| crystal | symmetry | method | shear modulus G [GPa] | Young's modulus of elasticity [GPa] | Poisson's ratio ν | mass density [g/cm^3] | bulk modulus of elasticity [GPa] | universal elastic anisotropy (A$_U$) | experiment |
|---|---|---|---|---|---|---|---|---|---|
| RbCrV$_2$O$_7$ | P2/c | r2SCAN+U | 43.7 | 109 | 0.24 | 4.23 | 57.6 | 2.2 | - |
| SrNi$_4$C$_2$ | Cmmm | r²SCAN | 63.8 | 162 | 0.27 | 6.71 | 116 | 0.82 | - |
| Sr$_2$MnAsO$_6$ | I4/m | r2SCAN+U | 89.1 | 225 | 0.26 | 5.80 | 153 | 0.49 | - |
| Ba2NiRuO6 | R-3m | r2SCAN+U | 45.7 | 122 | 0.33 | 6.56 | 120 | 0.44 | - |
| Mg$_2$Au$_3$Sn | P4/mmm | r²SCAN | 19.8 | 55.4 | 0.40 | 11.1 | 89.6 | 1.3 | - |
| Nd5O4(TeO3)2Cl3 | C2/m | r²SCAN | 27.6 | 71.6 | 0.30 | 5.60 | 50.7 | 2.5 | - |
| Cu$_3$MgV$_4$O$_{14}$ | P1 | r²SCAN | 31.1 | 82.0 | 0.32 | 3.64 | 63.3 | 2.2 | - |
| SrCa$_{14}$Mg | P4/mmm | r²SCAN | 8.9 | 22.9 | 0.28 | 1.65 | 17.5 | 4.7 | - |
| Hf$_5$Sn$_3$ | P6$_3$/mcm | r²SCAN | 53.9 | 141 | 0.31 | 11.9 | 121 | 0.55 | - |
| Sr$_2$Pd$_4$P$_3$ | I$\bar{4}$m2 | r²SCAN | 42.3 | 112 | 0.32 | 6.72 | 105 | 0.04 | - |
| La$_2$Mg$_4$RuAg | Amm2 | r²SCAN | 22.7 | 58.6 | 0.29 | 4.97 | 47.0 | 0.94 | - |
| BiZn$_2$O$_2$(PO$_4$) | Pnma | r²SCAN | 42.4 | 113 | 0.33 | 6.31 | 108 | 1.4 | - |
| Cr$_2$C | Pnnm | r²SCAN | 107 | 251 | 0.18 | 6.06 | 126 | 0.23 | - |
| Mn$_2$CrSe$_4$ | P$\bar{1}$ | r²SCAN | 32.7 | 82.5 | 0.26 | 5.61 | 54.3 | 0.63 | - |
| Ti5Co6Ga | Immm | r²SCAN | 96.4 | 242 | 0.26 | 7.04 | 167 | 0.05 | - |
| AgCrHfS$_4$ | Cm | r²SCAN | 19.7 | 52.4 | 0.33 | 5.46 | 45.6 | 7.9 | - |
| TiCoIrAl | F$\bar{4}$3m | r²SCAN | 108 | 276 | 0.28 | 10.1 | 210 | 0.45 | - |
| Y$_3$AlSe$_2$ | Immm | r2SCAN+rVV10 | 44.7 | 111 | 0.24 | 5.03 | 71.1 | 1.3 | - |
| C$_{12}$H$_{14}$CaN$_8$ | P2$_1$/c | r2SCAN+rVV10 | 6.6 | 17.4 | 0.33 | 1.47 | 16.9 | 1.4 | - |
| ScMg$_3$Pd$_4$ | P4/mmm | r²SCAN | 35.1 | 94.9 | 0.35 | 6.93 | 107 | 2.3 | - |
| CuV(PO$_4$)$_2$ | P2$_1$/m | r²SCAN | 43.9 | 102 | 0.16 | 3.75 | 47.9 | 1.9 | - |
| AgAu$_2$Sn$_4$ | R$\bar{3}$m | r²SCAN | 16.6 | 46.4 | 0.40 | 9.64 | 74.7 | 0.65 | - |
| dolomite CaMg(CO$_3$)$_2$ | R$\bar{3}$ | r²SCAN | 47.7 | 123 | 0.29 | 2.88 | 94.6 | 1.6 | shear modulus = 45 GPa (dolomite), Young's modulus = 116.6 GPa (dolomite), Poisson's ratio = 0.293 (295 K, Voigt-Reuss-Hill average of measured elastic constants), density = 2.87 g/cm³ (dolomite, specific gravity), bulk modulus = 94.9 GPa (dolomite, single crystal, 298 K, adiabatic) |
| CoPt$_5$P | P4/mmm | r²SCAN | 82.9 | 223 | 0.34 | 17 | 236 | 0.61 | - |
| Mn4SnTe8 | R-3m | r2SCAN+rVV10 | 16.6 | 41.8 | 0.26 | 5.97 | 28.3 | 1.1 | - |
| C$_{12}$H$_{19}$BiN$_2$O$_4$S | Pc | r2SCAN+rVV10 | 4.1 | 10.6 | 0.29 | 2.08 | 8.2 | 2.3 | - |
| Y4GaAsS2 | P2/m | r²SCAN | 49.5 | 122 | 0.24 | 5.03 | 77.5 | 0.73 | - |
| ordered Hf$_{0.5}$Zr$_{0.5}$O$_2$ | I4$_1$/a | r²SCAN | 66.5 | 179 | 0.35 | 8.25 | 187 | 5.6 | - |
| La$_6$SiAs$_2$Se$_3$ | C2/m | r2SCAN+rVV10 | 40.9 | 103 | 0.26 | 5.95 | 70.7 | 1.3 | - |
| YPt$_5$Al | P4/mmm | r²SCAN | 68.8 | 183 | 0.33 | 15.4 | 182 | 0.38 | - |
| SrScS2 | R-3m | r²SCAN | 50.6 | 124 | 0.23 | 3.75 | 75.5 | 0.71 | - |
| YInSi | Cmcm | r²SCAN | 22.8 | 61.9 | 0.35 | 5.64 | 69.8 | 3.8 | - |